Computed values

Au3In(CN)6 (P-31m)
functional: r2SCANh
theoretical Eg^dir: 3.04 eV
theoretical electronic band gap Eg with SOC included: 2.74 eV
calculated density: 4.46 g/cm³
energy above the convex hull of competing phases: 321 meV/atom

LiCuTe (P4/nmm)
functional: r2SCAN
theoretical Eg^dir: 1.82 eV

SrMgFeH5 (I4/mmm)
functional: HSE06
theoretical Eg^dir: 1.82 eV

BiB₂AsO₆ (C2)
functional: HSE06
theoretical Eg^dir: 4.57 eV
theoretical electronic band gap Eg with SOC included: 3.79 eV
calculated density: 4.95 g/cm³
energy above the convex hull of competing phases: 56 meV/atom

VSi2O6 (P-1)
functional: HSE06
theoretical Eg^dir: 3.46 eV

CrCl₃ (P6₃/mcm)
functional: r2SCAN
theoretical Eg^dir: 2.85 eV
measured: CrCl3 (monoclinic layered, C2/m): optical gap 3.1 eV (optical transmission)

cubic perovskite LiBaF₃
functional: PBE0
theoretical Eg^dir: 9.50 eV
calculated density: 5.25 g/cm³
measured: band gap 9.8 eV, density 5.2 g/cm³

Li₃BO₃ (R3m)
functional: PBE0
theoretical Eg^dir: 8.41 eV
calculated density: 2.16 g/cm³

CrSiS₃ (Cmce)
functional: PBE
theoretical Eg^dir: 1.53 eV

Ca2Y2BeN4 (C2/m)
functional: HSE06
theoretical Eg^dir: 1.88 eV

CaGeO3 (R-3)
functional: HSE06
theoretical Eg^dir: 6.15 eV

Cs₂LiYF₆ (Fm3̄m)
functional: HSE06
theoretical Eg^dir: 9.78 eV

Bi₃SbF₁₂ (Pm)
functional: HSE06
theoretical Eg^dir: 6.06 eV

CsScBr₃ (P6₃/mmc)
functional: HSE06
theoretical Eg^dir: 1.76 eV

P₂S₁₈ (C2)
functional: r2SCAN+D4
theoretical Eg^dir: 2.39 eV

cristobalite-type BAsO₄
functional: r2SCAN+rVV10
theoretical Eg^dir: 5.94 eV